Computed values

C6H4N8O3 [C2/c] / r2SCAN+rVV10 / m_h* (12° from c): 3.5 m_e / hole effective mass along the b axis: 7.8 m_e / m_h at 12° to the (100) plane normal: 9.1 m_e
CsBi₃S₅ [Pnma] / r2SCAN+rVV10 / V/N: 28.9 Å³/atom [observed: volume = 28.82 Å³/atom (diffraction)]
Fe2CoPt5 [Pbam] / r2SCAN / elastic constant C44: 126 GPa / elastic constant C55: 133 GPa / elastic constant C66: 69.2 GPa
BaBr₃ [P2₁/m] / r2SCAN+rVV10 / V/N: 32.7 Å³/atom
Sc₄NS₃ [Cmmm] / r2SCAN / CIELAB lightness L*: 65 / a* value: 12 / CIELAB b* (+ yellow, − blue): 28 / CIELAB chroma C*: 31
Zr₂RhPt₅ [Pbam] / r2SCAN / average Bader charge of Zr: 1.92 e / average Bader charge of Rh: -0.38 e / average Bader charge of Pt: -0.69 e
Sc₄Ru₃Ir [I4/mmm] / r2SCAN / imaginary dielectric function ε_2 (interband only) at 3 eV: 12 / imaginary dielectric function ε_2 (interband only) at 5 eV: 14
MgV2O2F8 [C2/m] / r2SCAN+rVV10 / effective electron mass in the a direction: 8.8 m_e / effective electron mass in the b direction: 18 m_e
ScRhGa₃ [Pm-3m] / r2SCAN / imaginary dielectric function ε_2 (interband only) at 3 eV: 17 / imaginary dielectric function ε_2 (interband only) at 5 eV: 11
Cs₂NaFe(CN)₆ [P2₁/c] / r2SCAN shifted to the HSE06 gap / absorption threshold for vertical transitions at α = 1 μm⁻¹: 3.15 eV / calculated absorption onset relative to the band gap: 0.08 eV / absorption threshold for vertical transitions at α = 10 μm⁻¹: 4.74 eV / direct absorption coefficient at 589 nm: 0.00 per μm / ideal solar conversion efficiency of a 0.5 micron thick PV cell without phonon-assisted absorption: 0.8 %
HfMoGe [Pnma] / r2SCAN / calculated bandgap energy: 0.00 eV
LaRuSn₂ [Cmcm], 99Ru nuclear gamma resonance (NGR) spectrum / r2SCAN / Ru isomer shift δ (vs. Ru metal): -0.43 mm/s / Mössbauer quadrupole coupling of ruthenium: -0.07 mm/s / Ru-site V_zz: -0.95 ×10²¹ V/m² / ruthenium electric field gradient (EFG) asymmetry parameter: 0.81
PdSe₆Cl₂ [P2₁/c] / r2SCAN+rVV10 / palladium 4d occupation number per atom: 8.9 / mean energy of the filled palladium 4d states measured from the valence band edge: -2.35 eV / selenium 4p occupation number per atom: 4.0 / mean energy of the filled selenium 4p states measured from the valence band edge: -3.23 eV / chlorine 3p occupation number per atom: 5.5 / mean energy of the filled chlorine 3p states measured from the valence band edge: -2.77 eV
ErAgGe [P-62m] / r2SCAN / Ag-site V_zz: -1.62 ×10²¹ V/m² / silver electric field gradient (EFG) asymmetry parameter: 0.13
Y5IrPd4 [P4/mmm] / r2SCAN / modulus of rigidity (G): 33.9 GPa / Young's modulus of elasticity: 91.7 GPa / Poisson's ratio σ: 0.35 / density: 8.35 g/cm³ / bulk modulus under hydrostatic loading: 103 GPa / universal anisotropy index (5G_V/G_R + K_V/K_R − 6): 0.07
Ag3Cr(NH3)6(CN)6·2H2O [P-1] / r2SCAN+rVV10 / elastic constant C45: -1.7 GPa / elastic constant C46: 0.2 GPa / elastic constant C56: 2.0 GPa
Cs2Sr3Br8 [C2/m] / r2SCAN+rVV10 / effective mass of electrons: 0.43 m_e
SrSb₂Te₄ [Cmcm] / r2SCAN+rVV10 / effective mass of electrons: 0.17 m_e
Au₂Ge₃ [P6₃/mmc] / r2SCAN / partial DOS of Au 5d states at E_F per eV and Au atom: 0.12 / partial DOS of Ge 4s states at E_F per eV and Ge atom: 0.088 / partial DOS of Ge 4p states at E_F per eV and Ge atom: 0.38
La₂Sn₃ [P-1] / r2SCAN / average Bader charge of La: 1.36 e / average Bader charge of Sn: -0.91 e
Ti₂IrAu [P4/mmm] / r2SCAN / formation enthalpy: -0.69 eV per atom
K₂LiSnCl₅ [Cmc2₁] / r2SCAN+rVV10 / V/N: 27.3 Å³/atom
Ti₄CN₃ [R-3m] / r2SCAN / C-site V_zz: 0.06 ×10²¹ V/m² / carbon electric field gradient (EFG) asymmetry parameter: 0.00
BaZn₂(AsO₄)₂ [R-3] / r2SCAN / r2SCAN band gap before spin-orbit correction: 3.50 eV
Sr₄Ca₅ [I4/mmm] / r2SCAN / average Bader volume of Sr: 38.2 Å³ / average Bader volume of Ca: 57.4 Å³
C28H46Ni [P-1] / r2SCAN+rVV10 / formation energy relative to the convex hull: 85 meV/atom / cohesive energy E_c: 4.49 eV per atom / density: 1.24 g/cm³
C₁₄H₁₅Cl₂NS [P-1] / r2SCAN+rVV10 / formation energy relative to the convex hull: 169 meV/atom / cohesive energy E_c: 4.75 eV per atom / density: 1.47 g/cm³
CaScNi2As2 [P63/mmc] / r2SCAN / Drude plasma frequency: 3.51 eV / rms band velocity at the Fermi level: 4.63 ×10⁵ m/s / λ × ρ_0: 19.3 ×10⁻¹⁶ Ω m² / ω_p,min: 3.19 eV / maximum plasma frequency: 4.07 eV / product of resistivity and electron mean free path along the most favourable axis: 12.4 ×10⁻¹⁶ Ω m²
LaScPd₅Si₂ [P4/mmm] / r2SCAN / CIELAB lightness L*: 82 / a* value: -5 / CIELAB b* (+ yellow, − blue): 13 / CIELAB chroma C*: 14
CrFe₂SnC [C2/m] / r2SCAN / maximum spin moment within an atomic sphere: 2.40 μB
CaMo₂O(PO₄)₂ [Pnma] / r2SCAN+U / magnetization M: 0.00 Bohr magnetons per atom
BaYF5 [P4/mmm] / r2SCAN shifted to the HSE06 gap / long-wavelength limit of the optical refractive index n_∞: 1.57 / high-frequency dielectric constant ε_∞: 2.47 / index of refraction at 589 nm: 1.58 / long-wavelength refractive-index anisotropy: 0.019 / optical anisotropy Δn (589 nm): 0.019 / Abbe number (ν_d): 96